| formula | symmetry | system | observed | functional | remark | largest on-site spin moment [μ_B] |
|---|---|---|---|---|---|---|
| MgFeF4 | C2/c | (001)-oriented surface, 5.3 Å film | - | r2SCAN+rVV10 | - | 3.603 |
| LaPd2F8 | C2/m | substitutional Ni on the Pd site, 1 in 6 | - | r2SCAN+rVV10 | - | 1.847 |
| Cr2TiO4 | Fddd | - | - | r2SCAN+rVV10 | doubtful: it relaxed to a cell whose proportions differ from the given one's by over 8% | 3.116 |
| MnTiF6 | Fm-3m | (001)-oriented surface, 15.8 Å film | - | DFT (PBEsol) | - | 4.283 |
| KCeSe4 | P4/nbm | (100)-oriented surface, 6.3 Å film | - | DFT (PBEsol) | - | 0.801 |
| Cu2FeSiS4 | Pmn21 | - | ordered moment 2.9 μB (for Fe, 2 K, neutron powder diffraction) | r2SCAN+rVV10 | - | 3.299 |
| RbNiC2N2Cl | I4/mmm | - | - | r2SCAN meta-GGA | - | 1.638 |
| MgCrP2O7 | C2 | - | - | r2SCAN meta-GGA | - | 3.382 |